When Ru5Ge (P2/m) (-1% uniaxial strain along [010]) is calculated with r2SCAN, the lattice constant a is 3.784 Å, the lattice constant b is 3.746 Å, the lattice constant c is 6.114 Å, the density is 11.64 g/cm³, the mean distance to the nearest neighbour is 2.600 Å and the shortest distance from Ge to its first shell of neighbours is 2.662 Å.
When BaCaAg2Sn2 (Imm2) (-1.5% biaxial strain in the (100) plane) is calculated with r2SCAN, the lattice constant a is 4.972 Å, the lattice constant b is 7.828 Å, the lattice constant c is 8.340 Å, the density is 6.452 g/cm³, the mean distance to the nearest neighbour is 2.985 Å and the shortest distance from Sn to its first shell of neighbours is 2.828 Å.
We ran r2SCAN on orthorhombic Y2ScInN4 (yttrium scandium indium nitride) (Pmmm, #47) (P = 10 GPa) and found that its lattice constant a is 3.320 Å, its lattice constant b is 4.662 Å, its lattice constant c is 6.614 Å, its density is 6.384 g/cm³, its mean distance to the nearest neighbour is 2.313 Å and its shortest distance from In to its first shell of neighbours is 2.331 Å.
We ran r2SCAN+D3(BJ) on trigonal TiHf2S2Se4 (P-3m1, #164) and found that its lattice constant a is 3.647 Å, its lattice constant c is 18.05 Å, its density is 6.269 g/cm³ and its mean distance to the nearest neighbour is 2.589 Å.
When tetragonal Li2NaBrI2 (I4/mmm, #139) is calculated with r2SCAN, the lattice constant a is 4.219 Å, the lattice constant c is 18.28 Å, the density is 3.783 g/cm³, the mean distance to the nearest neighbour is 2.912 Å, the mean distance from Na to its 6 nearest neighbours is 3.015 Å and the mean distance from Li to its 6 nearest neighbours is 3.005 Å.
We ran r2SCAN on tetragonal YV2Ga2 intermetallic (I4/mmm, #139) (P = 10 GPa) and found that its lattice constant a is 3.719 Å, its lattice constant c is 11.74 Å, its density is 6.754 g/cm³, its mean distance to the nearest neighbour is 2.573 Å, its shortest distance from Ga to its first shell of neighbours is 2.458 Å and its longest distance from Ga to its first shell of neighbours is 2.523 Å.
We ran r2SCAN+D3(BJ) on monoclinic vanadium(V) fluoride (Cc, #9) (P = 0.5 GPa) (remark: doubtful: two programs disagree under rVV10) and found that its lattice constant a is 7.343 Å, its lattice constant b is 5.958 Å, its lattice constant c is 7.650 Å, its shortest distance from F to its first shell of neighbours is 1.697 Å and its change in volume is -3.588 %.
When Ni4AuCuSn2 (Amm2) is calculated with r2SCAN, the lattice constant a is 4.318 Å, the lattice constant b is 5.661 Å, the lattice constant c is 9.017 Å, the density is 11.04 g/cm³ and the mean distance to the nearest neighbour is 2.576 Å.
When SiSSe (C2/m) (at 1 GPa) is calculated with HSE06+D3, the lattice constant a is 11.32 Å, the lattice constant b is 5.654 Å, the lattice constant c is 5.473 Å, the density is 3.007 g/cm³, the mean distance to the nearest neighbour is 2.172 Å and the shortest distance from Si to its first shell of neighbours is 2.125 Å. Measurements on SiSSe (phase not stated) at ambient pressure find a density of 2.63 g/cm³ (orthorhombic, shock-synthesised).
When cubic aluminium monotelluride (Fm-3m, #225) is calculated with r2SCAN, the lattice constant a is 5.841 Å, the density is 5.152 g/cm³, the mean distance to the nearest neighbour is 2.921 Å, the shortest distance from Al to its first shell of neighbours is 2.921 Å and the longest distance from Al to its first shell of neighbours is 2.921 Å.
We ran r2SCAN on MgPtPdAu (Pmmm) and found that its lattice constant a is 3.918 Å, its lattice constant b is 4.004 Å, its lattice constant c is 4.023 Å, its density is 13.76 g/cm³ and its mean distance to the nearest neighbour is 2.801 Å.
We ran r2SCAN on CrB-type niobium monoboride and found that its lattice constant a is 3.298 Å, its lattice constant b is 8.744 Å, its lattice constant c is 3.167 Å, its density is 7.542 g/cm³, its mean distance to the nearest neighbour is 2.146 Å and its shortest distance from Nb to its first shell of neighbours is 2.409 Å. As measured, it has a = 3.297, b = 8.722, c = 3.165 Å (on the paper's own axes) and a density of 7.5 g/cm³ (theoretical (X-ray) density).
When InAlN2 (R-3m) is calculated with r2SCAN, the lattice constant a is 3.076 Å, the lattice constant c is 15.29 Å, the density is 6.753 g/cm³, the mean distance to the nearest neighbour is 2.140 Å, the shortest distance from In to its first shell of neighbours is 2.289 Å and the longest distance from In to its first shell of neighbours is 2.289 Å.
We ran r2SCAN on monoclinic Zn2Ba4Sb3P (Cm, #8) and found that its lattice constant a is 15.49 Å, its lattice constant b is 6.868 Å, its lattice constant c is 7.160 Å, its density is 5.205 g/cm³, its mean distance to the nearest neighbour is 2.925 Å and its β of the conventional cell is 115.7 °.
When tetragonal NbPt2 intermetallic (I4/mmm, #139) is calculated with r2SCAN, the lattice constant a is 3.400 Å, the lattice constant c is 8.424 Å, the density is 16.47 g/cm³ and the mean distance to the nearest neighbour is 2.749 Å.
We ran r2SCAN on L12 TiPt3 (Pm-3m) (-2% uniaxial strain along [111]) and found that its lattice constant a is 3.910 Å, its density is 17.60 g/cm³, its mean distance to the nearest neighbour is 2.741 Å, its shortest distance from Ti to its first shell of neighbours is 2.741 Å, its longest distance from Ti to its first shell of neighbours is 2.788 Å and its mean transverse strain is 0.563 %. Measurements on unstrained TiPt3 (L1_2, Pm-3m) find a = 3.89 Å.